Simulation summary

rhombohedral AuVO₃ (space group R3̄) by HSE06 => calculated band gap 1.56 eV
HfTiAu2 (space group P4mm), -2.25% biaxial strain in the (001) plane by HSE06 => calculated band gap 0.00 eV
HfMoGa (space group I4mm) by HSE06 => calculated band gap 0.00 eV
tetragonal Ba₄PbO₅ (space group I4) by evGW0@r2SCAN => calculated band gap 3.54 eV
rhombohedral CsClF₆ (space group R3̄m), +2% strain along [112̄0], no Poisson relaxation by HISS => calculated band gap 5.21 eV
tetragonal ZnLa₂N₂ (space group I4/mmm), lattice parameters set to MgLa₂N₂ values by r²SCAN => calculated band gap 0.00 eV
rhombohedral ordered Mg₀.₅Cd₀.₅O (space group R3̄m) by GLLB-SC => calculated band gap 3.21 eV
PbSnSeS (space group Pmm2), +1% biaxial strain in the (100) plane by PBEsol => calculated band gap 0.00 eV
trigonal Na₂YScS₄ (space group P3̄m1) by PBEsol => calculated band gap 1.80 eV
rhombohedral SnIn₂Te₄ (space group R3̄m) by LDA (VWN) => calculated band gap 0.00 eV
orthorhombic Cs₄Ag₂CuAuTe₄ (space group Imm2) by MS-B86bl => calculated band gap 0.00 eV
tetragonal NaLiSrSiO₄ (space group I4̄) by GW (G0W0@HSE06) => calculated band gap 7.85 eV
YTaN2O (space group Pmc21), on the lattice of LaTaN2O by HSE06 => calculated band gap 2.37 eV; vs experiment: unstrained YTaN2O (alloy, Pnma): band gap 2.1 eV (diffuse reflectance)
trigonal KRhTe₂ (space group P3̄m1) by QSGW => calculated band gap 1.29 eV
cubic ordered Sc₀.₇₅Al₀.₂₅N (space group Pm3̄m), under an applied pressure of 15 GPa by LDA => calculated band gap 0.16 eV
orthorhombic InAsO₄ (space group C222₁) by sX-LDA => calculated band gap 4.10 eV
rhombohedral YAlCO (space group R3̄m) by r²SCAN => calculated band gap 0.83 eV
orthorhombic PdP₂O₆ (space group Pmna), +3% [100] uniaxial strain by optB88-vdW => calculated band gap 1.79 eV
tetragonal Fr₂NaGaCl₅F (space group I4mm), [110], [001] shear strain component = +3.6% by DD-r2SCANH => calculated band gap 6.38 eV
tetragonal Ag₂CdSiSe₄ (space group I4̄2m) by HSE06 => calculated band gap 1.36 eV
perovskite CdTiO₃ (space group Pnma) by DD-RSH-CAM => calculated band gap 4.69 eV; vs experiment: band gap 2.8 eV (powder, diffuse reflectance)
Te2As2S (space group R-3m), at 1 GPa by TASK => calculated band gap 0.79 eV
cubic CoNi₃Si₈ (space group Pm3̄m), -2.25% strain along [110], no Poisson relaxation by HSE06 => calculated band gap 0.00 eV
orthorhombic BaMg₂Sb₂ (space group Fddd) by LC-ωPBE => calculated band gap 4.80 eV
chalcopyrite ZnSiP₂ (space group I4̄2d) by GLLB-SC => calculated band gap 2.24 eV; vs experiment: band gap 2.08 eV (300 K, pseudodirect, reflectance spectra)
YCuAl (space group P-62m) by HSE03+SOC => calculated band gap 0.00 eV
cubic Ti₇InN₂ (space group Fm3̄m) by PBEsol => calculated band gap 0.00 eV
trigonal V₂Ta (space group P3̄m1) by PBEsol => calculated band gap 0.00 eV; vs experiment: V2Ta (C-15, Fd-3m): band gap 0 eV (a metal, no gap)
rhombohedral In₅Ga₂P₅As₂ (space group R3m), under an applied pressure of 3 GPa by HSE06 => calculated band gap 1.05 eV
orthorhombic ordered Ga₀.₈Al₀.₂P₀.₈As₀.₂ (space group Imm2), (010) plane strained biaxially by +1.6% by BEEF-vdW => calculated band gap 1.11 eV
2H-AlP, under an applied pressure of 1.5 GPa by HSE06 => calculated band gap 2.67 eV; vs experiment: AlP (phase not stated) at ambient pressure: band gap 2.5 eV (at 0 or 4 K)
tetragonal CaAuAg₃ (space group I4mm) by HSE06 => calculated band gap 0.00 eV